Computed values

r²SCAN+SOC predicts that tetragonal Sc3GeN [P4/mbm] (remark: doubtful: it includes the strain energy of another functional's geometry) has a formation energy of -1.32 eV per atom.
LAK predicts that monoclinic Y4SeS3Te2 [C2] (remark: doubtful: it includes the strain energy of another functional's geometry) has a formation energy of -2.08 eV per atom.
PBEsol gives La4Te3S5 [P2] a formation energy of -1.69 eV per atom.
vdW-DF-C09 predicts that BaTiO3 [C2221] (remark: doubtful: it includes the strain energy of another functional's geometry) has a formation energy of -3.49 eV per atom. Experimentally, BaTiO3 (P4mm) has a formation enthalpy of -1660 kJ/mol (298 K, Barin's thermochemical tables).